Computed values

| Crystal | Space group | Method | Bulk modulus [GPa] | experiment |
|---|---|---|---|---|
| A-type Y2O3 | - | r2SCAN | 151 | Y2O3 (Ia-3): bulk modulus = 146 GPa (powder, equation of state) |
| GaKGeSe4 | I-4, tetragonal | r2SCAN+rVV10 | 22 | - |
| ReTi4Sc3N8 | Cm, monoclinic | r2SCAN | 266 | - |
| Ni7CdAg23BaF48 | P-1, triclinic | r2SCAN+U | 69 | - |
| Y7GdSi8O28 | P2, monoclinic | r2SCAN | 147 | - |
| Ca2CsCl5 | Cmmm, orthorhombic | r2SCAN+rVV10 | 28 | - |
| SmBO3 | C2/c | r2SCAN | 119 | - |
| YGeTe3 | R-3, rhombohedral | r2SCAN | 16 | - |
| Sr3Al3Ge2SbO14 | P321 | r2SCAN | 109 | - |
| SnThN | P4/nmm, tetragonal | r2SCAN | 77 | - |
| Li2PtGa | F-43m | r2SCAN | 92 | - |
| V9HfO25 | P-1, triclinic | r2SCAN+U | 37 | - |
| Pb2Pt5Sc | I4/mmm, tetragonal | r2SCAN | 60 | - |
| Ga2Zn2S5 | C2, monoclinic | r2SCAN+rVV10 | 53 | - |
| PdAlF7 | P21/c | r2SCAN+rVV10 | 39 | - |
| Mn2WTi | Fm-3m, cubic | r2SCAN | 259 | - |
| Mo4TcAs4 | I4/m | r2SCAN+rVV10 | 164 | - |
| Ti2VC3 | Immm | r2SCAN | 282 | - |
| Sn2InBiO8 | Immm, orthorhombic | r2SCAN | 180 | - |
| WSr24Si7O8 | Pm, monoclinic | r2SCAN+rVV10 | 51 | - |
| SnTlNaO4 | Pnma, orthorhombic | r2SCAN | 100 | - |
| Co2P | Pnma, orthorhombic | r2SCAN | 205 | - |
| Bi6LaSbS12 | P21/m, monoclinic | r2SCAN+rVV10 | 39 | - |
| Ru2TaIn | Fm-3m | r2SCAN+rVV10 | 249 | - |
| PtK2C2 | P-3m1, trigonal | r2SCAN | 43 | - |
| Mo16Ta18BaAs4 | P4/mmm, tetragonal | r2SCAN+rVV10 | 170 | - |
| V2AsSe | P-6m2 | r2SCAN | 90 | - |
| Hf3Sc2O3 | P63/mmc, hexagonal | r2SCAN | 165 | - |
| spinel MoLi2O4 | - | r2SCAN+U | 73 | - |
| K2Sc6Se6S3 | P63/mcm | r2SCAN | 46 | - |
| In5Ni2Zr4 | P2/m, monoclinic | r2SCAN | 101 | - |
| IrYb3C4 | C2/m, monoclinic | r2SCAN+rVV10 | 94 | - |